Computed values

Calculations on the Mo-Ru-Ni-Al compound MoRuNiAl (F4̄3m, No. 216) (lattice fixed to that of TiRuNiAl) with PBEsol yield a magnetization M of 0.2 μB per atom.

Calculations on AgMn₂AlO₄ (silver manganese aluminum oxide) (I4̄2m, No. 121) with PBEsol (remark: not the ground state) yield a magnetization M of 1.2 μB per atom.

Calculations on Gd₂O₂Se (gadolinium oxyselenide) (P3̄m1, No. 164) with RS-DDH yield a magnetization M of 2.8 μB per atom.

Calculations on Ti2CuIn (P4/mmm) (on the lattice of Ti2PdIn) with HSE06 (remark: doubtful) yield a magnetization M of 0.5 μB per atom.

With LDA (VWN), we obtain for the Ru-Co-Ni compound RuCo₃Ni₂ (P3m1, No. 156) a magnetization M of 0.9 μB per atom.

With PBEsol, we obtain for the Co-Au-Sn compound Co₂AuSn₂ (P3m1, No. 156) (external pressure of 3 GPa) a magnetization M of 0.1 μB per atom.

With PBEsol, we obtain for VInF₃ (vanadium indium fluoride) (Pm3̄m, No. 221) ((111) biaxial strain, ε = -3%) a magnetization M of 0.0 μB per atom.

With r²SCAN+rVV10, we obtain for AuNiO₂ (gold nickel oxide) (R3̄m, No. 166) a magnetization M of 0.3 μB per atom.

Calculations on TiSTe (P6̄m2, No. 187) (external pressure of 4.5 GPa) with r²SCAN+D3(BJ) yield a magnetization M of 0.0 μB per atom.

With rVV10+SOC, we obtain for CrRh3 (Pm-3m) a magnetization M of 0.3 μB per atom.

With PBEsol, we obtain for the Fe-Co compound Fe₂Co₃ (I4/mmm, No. 139) a magnetization M of 2.1 μB per atom.

With HSE06, we obtain for the V-Pd compound VPd₇ (Fm3̄m, No. 225) a magnetization M of 0.1 μB per atom.

Experimentally, CrPt3 (Pm-3m) has a net moment of 0.63 μB/atom (from the magnetisation, on an annealed alloy). With MS2, we obtain for Cu3Au-type CrPt₃ ((110) biaxial strain, ε = +1.5%) a magnetization M of 0.7 μB per atom.

Calculations on ScVF₆ (scandium vanadium fluoride) (Fm3̄m, No. 225) with PBEsol yield a magnetization M of 0.2 μB per atom.

With LDA, we obtain for AgMnInSe₃ (silver manganese indium selenide) (P1, No. 1) a magnetization M of 0.0 μB per atom.

With N12, we obtain for Mn₂FeGe₃ (manganese iron germanide) (Cmmm, No. 65) a magnetization M of 0.9 μB per atom.